| compound | space group | case | method | result | measured |
|---|---|---|---|---|---|
| intermetallic Sc₂OsCu | Fm3̄m | (1 1 0) facet | r²SCAN | workfunction 3.8 eV | - |
| LiCa₂Ge (lithium calcium germanide) | Fm3̄m | - | r²SCAN | volume per atom 25 Å^3/atom | - |
| intermetallic Rh₃Tl₄Pb₂ | I4/mcm | - | r²SCAN | B_0 83 GPa | - |
| Yb₂PdGe₆ (ytterbium palladium germanide) | Amm2 | - | r²SCAN | formation energy from the elements -0.4 eV per atom | - |
| YOBr | I4/mmm | - | r²SCAN+D3 | calculated minimum direct band gap 5.19 eV | - |
| intermetallic NaBa₂Ca₃ | P6₃/mmc | - | r²SCAN | volume per atom 52 Å^3/atom | - |
| Mn₃WO₆ (manganese tungsten oxide) | R3 | - | GGA-PBE | density 6.43 g/cc; energy relative to the most stable decomposition products 62 meV atom⁻¹; cohesive energy 5.57 eV per atom | - |
| SrBiSe2F | P4/nmm | - | HSE06+D3 | volume per atom 24 Å^3/atom | - |
| Au₃SBr | R3m | - | HSE | calculated minimum direct band gap 2.96 eV | - |
| ordered K₀.₅Na₀.₅NiO₂ | C2/m | start: r²SCAN | G₀W₀@r²SCAN | fundamental gap from single-shot GW on top of r²SCAN 1.16 eV; spin-conserving E_g^dir (G0W0/r²SCAN) 1.42 eV; energy separation between spin-up and spin-down conduction band edges from one-shot GW on r2SCAN 0.00 eV; spin splitting ΔE_VBM (G₀W₀/r²SCAN) 0.00 eV | - |
| AlGeTe | P3̄m1 | - | r²SCAN+rVV10 | formation energy from the elements -0.3 eV per atom | - |
| CdVO3 | Pnma | - | r²SCAN+rVV10 | volume per atom 13 Å^3/atom | volume = 13.39 Å³/atom (diffraction) |
| KNbWO6 | Cc | - | r²SCAN+rVV10 | density 4.88 g/cc; cohesive energy 6.30 eV per atom | - |
| intermetallic Y₄IrGa₁₂ | Im3̄m | - | r²SCAN | density 7.33 g/cc; energy relative to the most stable decomposition products 18 meV atom⁻¹; cohesive energy 4.05 eV per atom; density of states at the Fermi energy 0.27 per eV per atom | - |
| BaSbO2Cl | Cmcm | - | r²SCAN+rVV10 | formation energy from the elements -2.4 eV per atom | - |
| CsAg₃Se₂ (cesium silver selenide) | C2/m | - | r²SCAN+rVV10 | B_0 36 GPa | - |
| KCu₂Te₂ (potassium copper telluride) | Pnnm | - | r²SCAN+rVV10 | calculated bandgap 0.0 eV | - |
| PbCuF4 | R-3 | - | GGA-PBE | net magnetization 0.2 μB/atom | - |
| CrClF₂ | I4₁/amd | element: Cr | r²SCAN+U+V (U and V by linear response) | energy gap at the r²SCAN+U+V level 3.82 eV | - |
| CaTaO2N | Pnma | - | GGA-PBE | volume per atom 12 Å^3/atom | - |
| caesium nitrite | Cmcm | - | r²SCAN+rVV10 | formation energy from the elements -1.0 eV per atom | CsNO2 (cubic, Pm-3m): formation enthalpy = -369.4 kJ/mol (298 K) |
| RbCd4As3 | R-3m | - | r²SCAN+rVV10 | volume per atom 27 Å^3/atom | volume = 26.70 Å³/atom (200 K, diffraction) |
| YbNiH (ytterbium nickel hydride) | Cmcm | - | GGA-PBE | formation energy from the elements -0.3 eV per atom | - |
| PrPt₃B (praseodymium platinum boride) | P4mm | - | GGA-PBE | shear modulus 60.6 GPa; Young's modulus of elasticity 162 GPa | - |
| Tl3ThF7 | Cmcm | - | r²SCAN+rVV10 | calculated minimum direct band gap 3.51 eV | - |
| Mn₅FeO₈ (manganese iron oxide) | R3̄ | - | r²SCAN | net magnetization 0.5 μB/atom | - |
| ordered Hf₀.₅Ti₀.₅NiSi | Pmn2₁ | - | GGA-PBE | formation energy from the elements -0.9 eV per atom | - |
| Rb₂AgGaBr₆ (rubidium silver gallium bromide) | Fm3̄m | - | HSEsol | calculated bandgap 1.0 eV | - |
| lithium metaborate | P3₁21 | - | HSE | calculated minimum direct band gap 10.69 eV | LiBO2 (P21/c): optical gap = 7.56 eV (vacuum-UV transmission cutoff) |
| OsOCl4 | I4 | - | GGA-PBE | calculated minimum direct band gap 1.19 eV | - |
| BaFeCu5As2 | P4/mmm | - | r²SCAN+rVV10 | volume per atom 17 Å^3/atom | - |
| Li₃CrF₆ (lithium chromium fluoride) | P3̄1c | - | constrained RPA (on PBEsol's bands without spin) | on-site Coulomb repulsion U in the frontier d bands from constrained RPA 6.8 eV; intra-atomic exchange parameter J_cRPA for the frontier d states 0.52 eV; U/W for the frontier d manifold in the constrained random-phase approximation 63.34; energy needed to transfer an electron from one ion to another, normalized by its orbitals' broadening from hopping 77.74 | - |